DFT results

HP1-SiS2, +3.6% shear strain between [010] and [100] by TASK -> calculated band gap 4.4 eV
C6H4S4 (#2), at 1 GPa by r²SCAN+D3(BJ) -> lowest optical phonon at the zone centre (negative if imaginary) 29.33 cm⁻¹
C17H13F3O5S (#2) by HSE06+D3(BJ) -> calculated band gap 2.3 eV
GeCO4 (#82) by vdW-DF-cx -> elastic constant C33 106.3 GPa, elastic constant C44 51.75 GPa, Poisson's ratio (Hill average) 0.269, longitudinal speed of sound in a polycrystal 5.521 km/s, transverse speed of sound in a polycrystal 3.104 km/s, elastic Debye temperature 465.8 K
MgLa2ZrO6 (#148) by GAM -> energy of formation -2.9 eV/atom
La2CoGa8 (#123), -2% uniaxial strain along [100] by r²SCAN -> density of states within about 0.4 eV of the Fermi level 0.375 states/eV per atom, energy relative to the unstrained cell 3.996 meV/atom, uniaxial stress, positive in tension -3.037 GPa
HfAlGe (#63) by PET-OMat-S (machine-learned potential) -> volume 18 Å³/atom
FeAu7 (Fm-3m) by GGA-PBEsol -> calculated band gap 0.0 eV
Mn2C (#194), on the lattice of Mn2N by vdW-DF-C09 -> density of states within about 0.2 eV of the Fermi level 0.483 states/eV per atom
ordered Zr0.5Ti0.5O2 (#113) by GW (G0W0 from r²SCAN) -> calculated smallest direct gap 3.996 eV; vs measured: Zr0.5Ti0.5O2 (alloy, Pbcn): band gap = 3.65 eV (diffuse reflectance at room temperature)
MoSSe (#6) by SevenNet-0 (machine-learned potential) (remark: doubtful: it includes the strain energy of another functional's geometry) -> energy of formation -0.7 eV/atom
Ba2SrIrSe6 (Fm-3m) by vdW-DF-cx (remark: doubtful: it includes the strain energy of another functional's geometry) -> energy of formation -1.1 eV/atom
Cd2As2O7 (#2), on the lattice of Mg2As2O7 by GGA-PBEsol -> onset of strong absorption (10 per μm) 3.737 eV, reflectance at 589 nm 14.38 %, refractive index at 589 nm 2.220, extinction coefficient at 589 nm 0.059, refractive index at 193 nm 2.121, extinction coefficient at 193 nm 0.649
cubic KNbO3, +1% uniaxial strain along [001] by HISS -> onset of strong absorption (10 per μm) 4.400 eV, reflectance at 589 nm 14.69 %, refractive index at 589 nm 2.243, extinction coefficient at 589 nm 0.000, refractive index at 193 nm 2.344, extinction coefficient at 193 nm 1.339; vs measured: unstrained KNbO3 (Amm2): refractive index = 2.33 (at 633 nm)
V5MnFe4 (P4/mmm), +1.5% biaxial strain in the (001) plane by CHGNet 0.3.0 (machine-learned potential) -> volume 12 Å³/atom
HfZrO2Se2 (Pmm2) by AM05 -> mean electron mass 0.23 m_e